DFT results

Formula & Space group & Case & Method & Remark & Result & expt. \\
\hline
O$_2$Sc$_2$Se & Immm & - & LAK & - & hole effective mass (harmonic mean over directions) 1.154 m₀ & - \\
C4H11NO2 & P21/c & at 3 GPa & r2SCAN+D3(BJ) & doubtful: two programs disagree under rVV10 & hole effective mass (harmonic mean over directions) 1.294 m₀ & - \\
Ag3Zn2F7 & I4/mmm & at 4 GPa & optB88-vdW & - & hole effective mass (harmonic mean over directions) 4.325 m₀ & - \\
SbScSe$_3$ & P2$_1$/m & under biaxial strain of +0.8% in the (001) plane & LAK & - & hole effective mass (harmonic mean over directions) 0.607 m₀ & - \\
AgAs$_2$Au$_2$FrK$_2$ & C2/m & - & r²SCAN & - & hole effective mass (harmonic mean over directions) 0.364 m₀; median optical transition energy 3.496 eV & - \\
Bi2CuAgO4 & P-6m2 & on the lattice of Y2CuAgO4 & EV93 & - & hole effective mass (harmonic mean over directions) 1.390 m₀ & - \\
C$_6$F$_4$I$_2$ & P2$_1$/c & under biaxial strain of -2% in the (001) plane & r2SCAN+rVV10+SOC & doubtful & hole effective mass (harmonic mean over directions) 1.844 m₀ & - \\
TlMgSbBr6 & P-31c & - & PBEsol & - & hole effective mass (harmonic mean over directions) 0.906 m₀; Hill shear modulus 6.15 GPa; polycrystalline Young's modulus (Hill) 16.41 GPa; highest zone-center phonon frequency of the computed cell 261.6 1/cm; total-energy difference E − E(ordered P312) -0.076 meV/atom; Poisson's ratio (Voigt–Reuss–Hill average) 0.335 & - \\
C$_2$H$_{18}$HgN$_2$O$_{12}$S$_2$ & P$\bar{1}$ & at 1 gigapascals & TASK & - & hole effective mass (harmonic mean over directions) 3.358 m₀ & - \\
C$_4$H$_5$N$_3$Te & P$\bar{1}$ & - & r2SCAN+D3(BJ) & doubtful & hole effective mass (harmonic mean over directions) 2.472 m₀ & - \\
C$_8$H$_{12}$ & C2/c & at 2 gigapascals & rVV10 & - & hole effective mass (harmonic mean over directions) 4.503 m₀ & - \\
C8H12P4 & P-1 & - & PBEsol+D3 & doubtful & hole effective mass (harmonic mean over directions) 1.424 m₀ & - \\
ZrS2 & P63mc & - & MVS & - & hole effective mass (harmonic mean over directions) 0.871 m₀ & - \\
C$_{10}$H$_{15}$N$_3$O$_8$ & P1 & at 2 gigapascals & r2SCAN+D3(BJ) & doubtful & hole effective mass (harmonic mean over directions) 6.901 m₀ & - \\
S$_6$Sn$_2$Zr & P$\bar{3}$m1 & - & r2SCAN+rVV10 & - & hole effective mass (harmonic mean over directions) 0.995 m₀ & - \\
C4Br2F6Te & C2/c & at 4.5 GPa & rVV10 & - & hole effective mass (harmonic mean over directions) 1.608 m₀ & - \\
SiIBr2 & C2/m & on the lattice of GeIBr2 & r2SCAN+D3(BJ) & - & hole effective mass (harmonic mean over directions) 1.751 m₀ & - \\
gaspéite (CNiO$_3$) & - & under uniaxial strain of +2% in the [1$\bar{1}$00] direction, other dimensions fixed & r²SCAN & not the ground state & hole effective mass (harmonic mean over directions) 1.669 m₀; maximum spin magnetic moment on a single atom 1.709 μ_B; elastic strain energy 3.024 meV/atom; applied uniaxial stress (σ > 0 for tension) 5.896 GPa & CNiO3 (R-3c): ordered moment 1.9 μB (for Ni, at 4.5 K, by neutron diffraction, on a powder) \\
KNa$_2$P & R3m & - & r²SCAN & doubtful & hole effective mass (harmonic mean over directions) 0.794 m₀ & - \\
MoSeTe & Cm & under biaxial strain of -1% in the (100) plane & LDA & - & hole effective mass (harmonic mean over directions) 1.250 m₀; elastic strain energy 2.723 meV/atom; average in-plane stress (tensile positive) -1.984 GPa & - \\
tetragonal YNbO4 & I41/a & - & PBEsol & doubtful & hole effective mass (harmonic mean over directions) 1.945 m₀ & - \\
BaPRb & F$\bar{4}$3m & - & r²SCAN & doubtful & hole effective mass (harmonic mean over directions) 1.270 m₀ & - \\
γ-H$_2$Mg & Pbcn & +0.8% strain applied along the [010] axis & r²SCAN & - & hole effective mass (harmonic mean over directions) 1.207 m₀; elastic strain energy 0.119 meV/atom; applied uniaxial stress (σ > 0 for tension) 0.635 GPa & - \\
N & C2/c & at 2 gigapascals & r2SCAN+D3(BJ) & - & hole effective mass (harmonic mean over directions) 3.467 m₀ & - \\
CdPO2F & P21/m & - & rev-vdW-DF2 & - & hole effective mass (harmonic mean over directions) 1.517 m₀ & - \\
Cl$_6$MgNaSb & P312 & - & HLE17 & doubtful & hole effective mass (harmonic mean over directions) 3.695 m₀ & - \\
C$_6$H$_7$FO$_3$ & P1 & at 2 gigapascals & r2SCAN+rVV10 & doubtful & hole effective mass (harmonic mean over directions) 5.798 m₀ & - \\
C$_{18}$H$_{14}$O$_2$Se$_2$ & P$\bar{1}$ & (001)-plane biaxial strain: +3%, cell clamped out of plane & AK13 & - & hole effective mass (harmonic mean over directions) 2.881 m₀ & - \\
M'-LuTaO4 & P2/c & +1.5% biaxial strain in the (010) plane & SCAN & - & hole effective mass (harmonic mean over directions) 1.625 m₀ & - \\
Hf$_4$S$_5$Se$_5$Sn & P3m1 & - & EV93 & - & hole effective mass (harmonic mean over directions) 0.301 m₀ & - \\
Ba4Hf3TiO12 & Amm2 & - & r²SCAN & doubtful & hole effective mass (harmonic mean over directions) 1.306 m₀ & - \\
rhombohedral Bi2Te3 & R-3m & +2.4% uniaxial strain along [0001] & HLE17 & - & hole effective mass (harmonic mean over directions) 0.311 m₀ & unstrained Bi2Te3 (R-3m): hole mass 0.2 m_e (300 K) \\